Computed values

formula & symmetry & system & theory & remark & atomic volume [Å3/atom] & experiment \\
\hline
ZrTi3Si4 & Pm & - & GGA-PBE & - & 15.7 & - \\
rock-salt TiC & Fm-3m & - & rSCAN & - & 10.1 & volume = 10.13 Å³/atom (diffraction) \\
PbGeO2Te & I4mm & - & GGA-PBE & doubtful: it relaxed to a cell whose proportions differ from the given one's by over 8% & 20.8 & - \\
RuPdNi$_{2}$Si$_{4}$ & #6 & - & BLYP & - & 14.3 & - \\
PtGe & #198 & - & r²SCAN & - & 16.5 & PtGe (Pnma): volume = 16.08 Å³/atom (diffraction) \\
MoCSi & #107 & under biaxial strain of -0.8% in the (001) plane & GGA-PBEsol & - & 11.3 & - \\
TiNbCN & P3m1 & - & GGA-PBE & - & 10.8 & - \\
RuIn$_{3}$ & #136 & uniaxial strain ∥ [001]: +1.5% & r²SCAN & - & 22.7 & - \\
LiNbO3-type MgTiO3 & R3c & - & MACE-MPA-0 (machine-learned potential) & - & 10.6 & MgTiO3 (R-3): volume = 10.25 Å³/atom (diffraction) \\
orthorhombic perovskite BaTiO$_{3}$ & - & - & PET-OMat-S (machine-learned potential) & - & 13.6 & volume = 12.87 Å³/atom (diffraction) \\
Ba$_{2}$Zr$_{2}$N$_{3}$F$_{3}$ & #99 & - & GGA-PBE & - & 17.6 & - \\
Hf$_{3}$ZrSe$_{3}$STe$_{4}$ & #8 & uniaxial strain ∥ [010]: +0.8% & PBE+D3(BJ) & - & 26.5 & - \\
Sc$_{4}$InN$_{5}$ & #166 & - & PET-MAD-S 1.6 (machine-learned potential) & - & 11.5 & - \\
MoWO6 & Amm2 & +1.6% biaxial strain in the (001) plane & GGA-PBEsol & - & 14.2 & - \\
InSbSe$_{3}$ & #160 & pressure: 8 GPa & PET-MAD-S 1.6 (machine-learned potential) & - & 22.5 & - \\
TaN & #189 & under biaxial strain of +1.5% in the (10$\bar{1}$0) plane & PET-OMat-S (machine-learned potential) & - & 11.8 & unstrained TaN (P-62m): volume = 11.34 Å³/atom (diffraction) \\
Mg2ScAl3O8 & R-3m & - & MACE-MPA-0 (machine-learned potential) & - & 10.3 & - \\
Zn$_{2}$C & #225 & - & AM05 & - & 11.3 & - \\
MgCd2Se3 & Cmc21 & - & PET-OMat-S (machine-learned potential) & - & 28.9 & - \\
CoPd & P-6m2 & - & PET-OMat-S (machine-learned potential) & - & 13.4 & - \\
Mn$_{6}$AlBSb & #174 & non-spin-polarized & GGA-PBE & - & 11.9 & - \\
Pb3Si & R3m & - & optB86b-vdW & - & 36.1 & - \\
YInAlGaO$_{6}$ & #146 & under biaxial strain of +1% in the (0001) plane & GGA-PBEsol & - & 10.8 & - \\
4H-ZnS & #186 & - & revPBE+D3(BJ) & - & 19.1 & volume = 19.81 Å³/atom (4-layer polytype, diffraction) \\
ZrSe$_{2}$ & #164 & uniaxial strain ∥ [1$\bar{1}$00]: +1% & PBE+D3(BJ) & - & 24.4 & - \\
antiperovskite Y$_{3}$InC & - & - & PET-OMat-S (machine-learned potential) & - & 23.8 & - \\
TaWSSe$_{3}$ & #156 & under biaxial strain of +0.75% in the (0001) plane & PBE+D3(BJ) & - & 20.2 & - \\
YMg$_{3}$ & #225 & pressure: 3 GPa & r²SCAN & - & 22.9 & - \\
Ga$_{3}$AlO$_{6}$ & #8 & - & LDA & - & 10.0 & - \\
MgCdCu2O4 & P3m1 & - & PET-OMat-S (machine-learned potential) & - & 13.0 & - \\
Ge$_{3}$Si$_{3}$N$_{8}$ & #174 & under biaxial strain of +0.5% in the (0001) plane & GGA-PBE & - & 11.7 & - \\
GeSiO$_{4}$ & #3 & uniaxial strain ∥ [001]: -0.5% & GGA-PBEsol & - & 13.1 & - \\